Computed values

Crystal; Symmetry; Case; Method; Remark; Result; expt.
trigonal Ga2TeSe; P-3m1, No. 164; atomically thin sheet, 2 ML; optB86b-vdW; -; hole eff. mass (directional harmonic avg.) 1.070 m_0; -
rhombohedral Sn2GeSi; R3m, No. 160; Sb_Ge defect, x_Sb = 14.3%; GGA-PBE; -; electronic density of states near the Fermi level (within about 0.4 eV) 0.231 states/eV per atom; -
monoclinic Pt3NiSi4; P21/m, No. 11; (010) face, film thickness 5.3 Å; r²SCAN; -; electron work function 4.75 eV; -
trigonal Sn2GePb; P3m1, No. 156; (11-20) face, film thickness 6.7 Å; GGA-PBEsol; -; "⟨dNN⟩ 2.752 Å; height difference between the highest and lowest nuclei in the film 5.440 Å; shortest interatomic distance 2.682 Å"; -
hexagonal hafnium diselenide (HfSe2); P63/mmc, No. 194; atomically thin sheet, 3 ML; PBE+D3(BJ); -; EA 5.62 eV; -
rhombohedral CdZnO2; R3m, No. 160; (11-20) face, film thickness 5.1 Å; GGA-PBE; -; surface energy 0.68 J m⁻²; -
hexagonal rubidium antimonide; -; (0001) face, film thickness 16.7 Å; GGA-PBEsol; -; "⟨dNN⟩ 3.671 Å; height difference between the highest and lowest nuclei in the film 14.83 Å; shortest interatomic distance 3.629 Å"; -
rhombohedral scandium zirconate (Sc4Zr3O12); R-3, No. 148; -; rigid-ion Morse (force field); -; volume per atom 12.1 Å^3/atom; -
hexagonal Al2B2N2AsP; P-6m2, No. 187; Se_P defect, 1/4 substitution; optB88-vdW; doubtful: it includes the strain energy of another functional's geometry; energy of substitution 1.60 eV; -
orthorhombic PZT 50/50 (Pb2ZrTiO6); Pmm2, No. 25; neutral V_O defect (next to 2 Zr), 30-atom simulation cell, with respect to the elemental phases; GGA-PBE; doubtful: it includes the strain energy of another functional's geometry; ΔEf 4.94 eV; -
tetragonal CoCuAl2; P4/mmm, No. 123; (110) face, film thickness 8.1 Å; GGA-PBEsol; doubtful; "spin polarization near EF -14.30 %; largest local spin magnetic moment μ_spin 0.426 μ_B"; -
cubic palladium diarsenide (PdAs2); Pa-3, No. 205; neutral Pd_As defect, 24-atom supercell, Pd-rich conditions; GGA-PBE; doubtful: it includes the strain energy of another functional's geometry; ΔEf 0.86 eV; -
trigonal Mo4S6SeTe; P3m1, No. 156; -; GFN1-xTB (tight binding); doubtful: it relaxed to a cell whose proportions differ from the given one's by over 8%; "calculated maximum gap around the Fermi energy 0.541 eV; calculated electronic gap between occupied and empty levels 0.541 eV"; -
orthorhombic HfTa2Ge6; C222, No. 21; neutral V_Ta defect, 36-atom simulation cell, with respect to the elemental phases; GGA-PBEsol; -; ΔEf 2.84 eV; -
trigonal Sr2CaF6; P-3m1, No. 164; -; PET-MAD-S 1.6+D3(BJ) (machine-learned potential); -; bulk modulus B0 78 GPa; -
orthorhombic Ga2AlSb3; Imm2, No. 44; (100) face, film thickness 6.5 Å; PBEsol+D3(BJ); doubtful: it includes the strain energy of another functional's geometry; surface energy 0.87 J m⁻²; -
tetragonal zinc tin phosphide (ZnSnP2); P-4m2, No. 115; -; HSEsol; -; "calculated maximum gap around the Fermi energy 1.122 eV; calculated electronic gap between occupied and empty levels 1.122 eV"; ZnSnP2 (chalcopyrite, I-42d): band gap 1.6 eV
Co3NiSi8; Pm-3m; Al substituting for Si, 1 in 16; revPBE; doubtful: it includes the strain energy of another functional's geometry; energy of substitution -0.03 eV; -
rock-salt BaS; Fm-3m; (110) surface, 20.2 Å film; GGA-PBEsol; -; "⟨dNN⟩ 3.107 Å; height difference between the highest and lowest nuclei in the film 17.75 Å; shortest interatomic distance 3.034 Å"; -
trigonal YScAlN3; P3m1, No. 156; neutral V_Al defect, 24-atom supercell; GGA-PBE; -; "average outward breathing displacement of the defect's nearest neighbours 0.144 Å; displacement d_max of the most displaced host atom 0.162 Å"; -
rhombohedral Cd2Zn3S4Te; R3m, No. 160; (11-20) face, film thickness 6.1 Å; revPBE+D3; -; EA 3.28 eV; -
monoclinic scandia (Sc2O3); C2/m, No. 12; (100) face, film thickness 11.3 Å; r²SCAN; -; "⟨dNN⟩ 2.043 Å; height difference between the highest and lowest nuclei in the film 9.896 Å; shortest interatomic distance 1.997 Å"; -
monoclinic CoAsP; P21, No. 4; (100) face, film thickness 5.2 Å; PET-OMat-S (machine-learned potential); -; surface energy 0.80 J m⁻²; -
γ-stannous fluoride; P41212, No. 92; (001) face, film thickness 10.2 Å; LDA; -; EA 2.94 eV; -
rhombohedral CdFeO2; R-3m, No. 166; N_O defect, x_N = 25%; GGA-PBE; -; "average distance from the dopant site to its 6 nearest neighbors 2.242 Å; relative change in volume per atom -1.639 %"; -
rhombohedral HfTiNO; R3m, No. 160; -; MACE-MPA-0 (machine-learned potential); -; "second-order elastic constant C44 83.88 GPa; ν (Hill average) 0.332"; -
tetragonal MnFePtNi; P4mm, No. 99; (110) face, film thickness 9.5 Å; r²SCAN; -; electron work function 4.65 eV; -
cubic TiNi2In; Fm-3m, No. 225; Hf_Ti defect, x_Hf = 12.5%; TPSS; -; electronic density of states near the Fermi level (within about 0.4 eV) 0.774 states/eV per atom; -
monoclinic BiSb3Te6; Pm, No. 6; -; PBE+D3(BJ); -; volume per atom 32.1 Å^3/atom; -
trigonal ScAlN2; P3m1, No. 156; (11-20) face, film thickness 5.0 Å; r²SCAN; -; ionization potential 4.36 eV; -
Sb2SeTe2; Pm; sheet, 2 layers; PBE+D3(BJ); -; "⟨dNN⟩ 2.938 Å; thickness d from the bottommost to the topmost atom 17.16 Å; average interlayer spacing 9.857 Å"; -
chalcopyrite ZnSiAs2; I-42d; (110) surface, 7.9 Å film; GGA-PBE; -; ionization potential 5.06 eV; -